Simulation summary

crystal & space group & case & expt. & theory & remark & result \\
\hline
Cu$_{2}$S & #224 & +3% biaxial strain in the (001) plane & unstrained Cu2S (P43212): volume 15.02 Å³/atom (diffraction) & DFT (PBEsol) & - & atomic volume 20 Å3/atom \\
TiSiN$_{2}$O & #9 & +2.4% biaxial strain in the (010) plane, other dimensions held & - & B3LYP & - & calculated E$_{g}$ (direct) 3.877 eV \\
CuZnO2 & P3m1 & - & - & DFT (PBEsol) & - & near-Fermi-level density of states (DOS, window half-width ≈ 0.2 eV) 0.642 states/eV per atom; average band velocity magnitude at E$_{F}$ 2.207 10⁵ m/s \\
RuCoNi$_{2}$ & #12 & - & - & SevenNet-l3i5 (machine-learned potential) & - & wavenumber of the lowest-lying optical phonon at the Brillouin zone centre (negative if imaginary) 102.9 cm⁻¹ \\
ZrSnS$_{4}$ & - & two-dimensional crystal, -1% uniaxial strain in its plane, at right angles to a shortest lattice vector & - & DFT (PBE) & - & hole effective mass (harmonic mean over directions) 0.347 m0; elastic strain energy 0.729 meV atom⁻¹; uniaxial stress (tension positive) -0.549 N/m \\
MnTiS2Br2 & Pmm2 & - & - & DFT-LDA & - & magnetization M 0.6 μB/atom \\
Mo2CSi & R-3m & - & - & PET-MAD-S 1.6 (machine-learned potential) & - & C$_{44}$ 123.1 GPa; Poisson's ratio (Hill) 0.345; aggregate compressional wave velocity V$_{P}$ 6.320 km/s; transverse acoustic velocity v$_{T}$ in polycrystalline form 3.077 km/s; Debye temperature from elastic constants 440.9 K \\
CoC2N2S2 & - & sheet & - & DFT (PBE) & without LO-TO splitting & highest Γ-point phonon frequency 2128 cm⁻¹ \\
NiCoAl$_{2}$ & #123 & - & - & DFT (PBEsol) & - & near-Fermi-level density of states (DOS, window half-width ≈ 0.2 eV) 0.554 states/eV per atom; average band velocity magnitude at E$_{F}$ 3.826 10⁵ m/s \\
TiCu & #187 & at 4.5 GPa & - & DFT-LDA & - & near-Fermi-level density of states (DOS, window half-width ≈ 0.2 eV) 1.094 states/eV per atom; average band velocity magnitude at E$_{F}$ 2.861 10⁵ m/s \\
tetragonal YOCl & #129 & +2.25% shear strain between [001] and [100] & - & DFT (PBE) & - & average distance from each atom to its closest neighbor 2.517 Å; distance from oxygen to the closest atom in its first coordination shell 2.249 Å; distance from O to its farthest first-shell neighbor 2.252 Å \\
NbW$_{3}$S$_{2}$Se$_{6}$ & #156 & +3.6% biaxial strain in the (0001) plane & - & DFT-LDA & - & near-Fermi-level density of states (DOS, window half-width ≈ 0.4 eV) 0.233 states/eV per atom \\
1T-TiSe$_{2}$ & - & at 1.5 GPa & - & r2SCAN+D3(BJ) & - & near-Fermi-level density of states (DOS, window half-width ≈ 0.2 eV) 0.242 states/eV per atom; average band velocity magnitude at E$_{F}$ 3.455 10⁵ m/s \\
ordered In$_{0.5}$Al$_{0.5}$N & #156 & +1.5% uniaxial strain along [0001], other dimensions held & - & DFT (PBE) & - & elastic strain energy 2.813 meV atom⁻¹; σ$_{uniaxial}$ (tensile > 0) 4.412 GPa \\
ScGa$_{3}$O$_{6}$ & #8 & - & - & DFT (PBE) & without LO-TO splitting & highest Γ-point phonon frequency 708 cm⁻¹ \\
ordered GeS$_{0.125}$Te$_{0.875}$ & #47 & - & - & DFT-LDA & doubtful: the gap is so narrow that the bands may be crossed or inverted & calculated E$_{g}$ (direct) 0.119 eV \\
InGa$_{5}$N$_{6}$ & #8 & - & - & HSE06@PBE & - & calculated E$_{g}$ (direct) 2.455 eV \\
FeO & Fm-3m & +2% biaxial strain in the (001) plane & - & DFT (PBEsol) & - & magnetization M 2.0 μB/atom \\
Ta4C3N & Fmm2 & +3.38% shear strain between [100] and [010] & - & DFT (PBE) & doubtful: it includes the strain energy of another functional's geometry & elastic strain energy 5.530 meV atom⁻¹ \\
nevskite (BiSe) & P-3m1 & +1% biaxial strain in the (0001) plane & unstrained BiSe (P-3m1): a = 4.15, c = 22.84 Å (X-ray diffraction), density 7.98 g/cm³ & r2SCAN+D3(BJ) & - & length of lattice vector a 4.256 Å; unit-cell parameter c 23.08 Å; crystal density 7.924 g/cm^3; average distance from each atom to its closest neighbor 2.932 Å; distance from selenium to the closest atom in its first coordination shell 2.868 Å; distance from Se to its farthest first-shell neighbor 3.105 Å \\
ordered Sc$_{0.5}$Al$_{0.5}$N & #156 & - & - & HSE06 hybrid DFT & - & calculated band gap 4.2 eV \\
Ag$_{6}$InSn & #123 & - & - & DFT (PBE) & - & near-Fermi-level density of states (DOS, window half-width ≈ 0.2 eV) 0.282 states/eV per atom \\
Pd & Fm-3m & - & - & DFT (PBE) & - & near-Fermi-level density of states (DOS, window half-width ≈ 0.2 eV) 2.248 states/eV per atom; average band velocity magnitude at E$_{F}$ 2.743 10⁵ m/s \\
PbHfO$_{3}$ & #99 & - & - & DFT (PBEsol) & - & formation enthalpy -2.7 eV per atom \\